DFT results

AM05 predicts that Fe1 Ga5 Hf1 [P4/mmm] (-2.4% uniaxial strain along [100]) has a theoretical band gap E$_{g}$ of 0.00 eV.
DFT-LDA gives Mo3 W4 [R3m] an atomic volume of 15.3 Å^3/atom.
GGA-PBEsol predicts that C1 Hf3 N3 Zr1 [Pm$\bar{3}$m] (-0.8% biaxial strain in the (110) plane) (remark: without LO-TO splitting) has a highest optical phonon frequency at Γ of 596 1/cm.
HSE gives Heusler MnCo$_{2}$Sn (+3% uniaxial strain along [110], other dimensions held) (remark: doubtful) an E$_{strain}$ of 7.972 meV per atom and a uniaxial stress (tension positive) of 4.839 GPa.
v2-sregTM predicts that Au1 Cu1 Sc2 Te4 [I$\bar{4}$2m] has a m$_{e}$* of 0.46 m0.
GGA-PBEsol predicts that Co2 Si2 Zn1 [P4/mbm] (remark: doubtful: the cell is unstable against strain in DFT) has a stiffness matrix element C11 of -102.5 GPa, a stiffness matrix element C12 of 550.5 GPa, a stiffness matrix element C13 of 122.2 GPa, a stiffness matrix element C33 of 389.3 GPa and a stiffness matrix element C44 of 64.95 GPa.
GGA-PBEsol predicts that wurtzite ZnSe [P63mc] has an atomic volume of 22.4 Å^3/atom. In experiments on it, the volume is 22.39 Å³/atom (diffraction).
SCAN+rVV10 gives Hf2 Nb1 Sb1 [P4/mmm] an average DOS within approximately ±0.2 eV of the Fermi level of 0.619 states/eV per atom and an average band velocity magnitude at E$_{F}$ of 4.414 10⁵ m/s.
GGA-PBEsol gives güggenite (MgCu$_{2}$O$_{3}$) an atomic volume of 10.0 Å^3/atom. In experiments on it, the volume is 9.94 Å³/atom (diffraction).
r²SCAN+D3(BJ) gives Mo2 O8 Zr1 [C2/m] (+3.38% shear strain between [100] and [010]) a mean nearest-neighbour (NN) spacing of 1.785 Å, a shortest Mo nearest-neighbour distance of 1.710 Å and a distance from Mo to its farthest first-shell neighbor of 1.794 Å.
GGA-PBEsol predicts that B1 Cu1 Hg2 Se4 [I$\bar{4}$] has a stiffness matrix element C44 of 33.29 GPa, a Poisson's ratio (Voigt–Reuss–Hill average) of 0.343, a v$_{L}$ (polycrystal) of 3.683 km/s, a polycrystalline shear wave velocity of 1.799 km/s and a θ$_{D}$^el of 215.0 K.
HSE predicts that V1 Zn2 [P6/mmm] (on the lattice of VCu2) has a magnetic moment per atom of 0.89 Bohr magnetons per atom.
HSEsol gives B1 Ga1 P2 [P3m1] a lowest zone-centre optic mode frequency (negative when imaginary) of 72.37 1/cm.
TASK gives Al1 As3 In2 [P6$_{3}$mc] a theoretical direct band gap of 1.338 eV.
rigid-ion Morse (force field) predicts that ferroelectric orthorhombic ZrO$_{2}$ (+1% biaxial strain in the (010) plane, other dimensions held) has an E$_{strain}$ of 4.535 meV per atom and an average in-plane stress (σ$_{xx}$ + σ$_{yy}$)/2 (tensile > 0) of 6.172 GPa.
PET-MAD-S 1.6 (machine-learned potential) gives C1 N3 Nb1 Zr3 [Amm2] a heat of formation of -1.60 eV atom⁻¹.
GGA-PBEsol predicts that Cu2 Mo1 Ni1 [P4/mmm] (remark: without LO-TO splitting) has a highest optical phonon frequency at Γ of 236 1/cm.
GGA-PBEsol predicts that VSiC2 [R3m] has a θ$_{D}$^el of 735.9 K.
PET-OMat-S (machine-learned potential) predicts that Ta3W5 [Cmmm] has a heat of formation of -0.09 eV atom⁻¹.
GGA-PBEsol gives F6 Os1 Rb1 [R$\bar{3}$m] a stiffness matrix element C44 of 4.53 GPa, a largest local magnetic moment (spin contribution) of 1.587 μ_B, a Poisson's ratio (Voigt–Reuss–Hill average) of 0.304, a v$_{L}$ (polycrystal) of 2.189 km/s, a polycrystalline shear wave velocity of 1.163 km/s and a θ$_{D}$^el of 150.7 K.
r²SCAN predicts that Nb1 Ru1 Ta1 [Fmmm] has a density of 12.07 g/cm³, a mean nearest-neighbour (NN) spacing of 2.683 Å, a unit-cell edge length a of 5.378 Å, a b of 8.715 Å, a cell parameter along the c axis of 8.805 Å and a ⟨d⟩ from the Ru site to its 10 NNs of 2.687 Å.
PET-OMAD-S (machine-learned potential) gives Ga1 Na1 O4 Si1 [I$\bar{4}$] (remark: without LO-TO splitting) a highest optical phonon frequency at Γ of 899 1/cm.
r²SCAN+D3(BJ) gives ordered Sb$_{2}$Te$_{1.25}$S$_{1.75}$ [Pm] a heat of formation of -0.23 eV atom⁻¹.
MACE-MPA-0 (machine-learned potential) predicts that Al5 As3 In2 N4 [R3m] (remark: doubtful: it relaxed to a cell whose proportions differ from the given one's by over 8%) has an atomic volume of 18.4 Å^3/atom.